{"formula": "orthorhombic ordered W0.75Mo0.25O3", "sg": "Pmm2", "case": "(010) biaxial strain, ε = +0.5%", "xc": "DFT (PBEsol)", "remark": "doubtful", "harmonic mean of the directional hole effective masses [m_e]": 1.649}
{"formula": "orthorhombic ZrSeTe", "sg": "I212121", "case": "+0.5% [010] uniaxial strain", "xc": "evGW0@r2SCAN", "calculated E_g^dir [eV]": 2.725, "median of the energy distribution of optical transitions [eV]": 5.138}
{"formula": "trigonal Li2Ta2SeTe3", "sg": "P3m1", "xc": "MACE-MPA-0 (machine-learned potential)", "Voigt–Reuss–Hill shear modulus [GPa]": 35.48, "E_VRH [GPa]": 87.89, "elastic stiffness coefficient c11 [GPa]": 108.9, "elastic stiffness coefficient c12 [GPa]": 31.12, "elastic stiffness coefficient c13 [GPa]": 33.18, "elastic stiffness coefficient c33 [GPa]": 92.92}
{"formula": "TlGaSSe", "sg": "P3m1", "case": "+2.25% uniaxial strain along [1-100]", "xc": "B1WC", "calculated E_g^dir [eV]": 0.890}
{"formula": "rhombohedral RbCl3", "sg": "R-3m", "xc": "GW (G0W0 from PBE)", "calculated E_g^dir [eV]": 6.219}
{"formula": "BaMgIn3", "sg": "I-4m2", "case": "-1.5% uniaxial strain along [100]", "xc": "HSE06 hybrid DFT", "calculated bandgap energy [eV]": 0.00}
{"formula": "NaReO4", "sg": "I41/amd", "xc": "DFT (PBEsol)", "remark": "doubtful", "mean NN distance [Å]": 1.841}
{"formula": "cubic Pt7Ni", "sg": "Fm-3m", "case": "-3% [111] uniaxial strain", "xc": "mBEEF", "magnetic moment per atom [μ_B/atom]": 0.27}
{"formula": "monoclinic MgCrF5", "sg": "C2/c", "case": "udud magnetic order", "xc": "DFT-LDA", "largest atomic spin magnetic moment [μB]": 2.648, "magnetic energy difference ΔE vs. the FM-start calculation [meV per Cr atom]": 3.440}
{"formula": "Al3SiCP2N", "sg": "P1", "xc": "MACE-MPA-0 (machine-learned potential)", "Voigt–Reuss–Hill shear modulus [GPa]": 51.56, "E_VRH [GPa]": 133.6, "max. Γ phonon freq. (computed cell) [cm⁻¹]": 627.8, "E − E(Pm order, 62% unlike pairs) [meV/atom]": 95.46, "Poisson's ratio ν_H in the Hill approximation": 0.295, "Vickers hardness H_V from an empirical formula [GPa]": 7.785}
{"formula": "cubic ScHfCoNi", "sg": "F-43m", "case": "shear strain of +3.38% between the [001] and [110] directions", "xc": "HSE06 hybrid DFT", "near-Fermi-level density of states (DOS, window half-width ≈ 0.2 eV) [states/eV per atom]": 0.513, "average Fermi velocity [10⁵ m/s]": 5.341, "energy difference ΔE with respect to the unstrained lattice [meV/atom]": 3.595, "shear stress [GPa]": 2.161}
{"formula": "Li7VO6", "sg": "R3", "xc": "PBE0", "calculated bandgap energy [eV]": 3.97}
{"formula": "orthorhombic LaRuSi2", "sg": "Cmcm", "xc": "HSE06 hybrid DFT", "near-Fermi-level density of states (DOS, window half-width ≈ 0.2 eV) [states/eV per atom]": 0.324, "Voigt–Reuss–Hill shear modulus [GPa]": 79.62, "E_VRH [GPa]": 195.8, "Poisson's ratio ν_H in the Hill approximation": 0.230, "polycrystalline P-wave velocity [km s⁻¹]": 5.914, "transverse sound velocity v_t of the polycrystalline aggregate [km s⁻¹]": 3.504}
{"formula": "monoclinic AmBr2", "sg": "P21/c", "xc": "EV93", "magnetic moment per atom [μ_B/atom]": 2.33}
{"formula": "monoclinic Ba4PtSeI2", "sg": "P2/m", "xc": "r2SCAN meta-GGA", "volume per atom [Å3/atom]": 40.6}
{"formula": "rhombohedral ZnP2", "sg": "R3m", "case": "(11-20) biaxial strain, ε = -1%", "expt.": "unstrained ZnP2 (P43212): volume = 19.82 Å³/atom (diffraction)", "xc": "DFT (PBEsol)", "volume per atom [Å3/atom]": 15.3}
{"formula": "tetragonal Pt4NiCu3", "sg": "P4/mmm", "xc": "DFT (PBEsol)", "magnetic moment per atom [μ_B/atom]": 0.18}
{"formula": "ErPdAs", "sg": "F-43m", "xc": "PET-OMat-S (machine-learned potential)", "volume per atom [Å3/atom]": 21.2}
{"formula": "Ba2SnTe3", "sg": "C2/c", "case": "-1.5% biaxial strain in the (001) plane", "xc": "DFT (PBEsol)", "remark": "doubtful: two programs disagree under PBEsol", "harmonic mean of the directional hole effective masses [m_e]": 0.810}
{"formula": "rhombohedral NbS2", "sg": "R-3m", "case": "-3% [11-20] uniaxial strain", "xc": "r2SCAN+D3(BJ)", "near-Fermi-level density of states (DOS, window half-width ≈ 0.2 eV) [states/eV per atom]": 0.553, "average Fermi velocity [10⁵ m/s]": 4.744, "energy difference ΔE with respect to the unstrained lattice [meV/atom]": 8.238, "axial stress under uniaxial loading (tensile positive) [GPa]": -4.695}
{"formula": "cubic Co2LiSi", "sg": "Fm-3m", "xc": "r2SCAN meta-GGA", "volume per atom [Å3/atom]": 9.9}
{"formula": "monoclinic HfZrTiN2", "sg": "Cm", "xc": "MACE-MPA-0 (machine-learned potential)", "E_form [eV atom⁻¹]": -1.49}
{"formula": "monoclinic Re2O2BrCl3", "sg": "C2", "xc": "rev-vdW-DF2", "volume per atom [Å3/atom]": 19.6}
{"formula": "Ti3GaC", "sg": "Pm-3m", "case": "-3% biaxial strain in the (001) plane", "xc": "HSE06 hybrid DFT", "volume per atom [Å3/atom]": 13.4}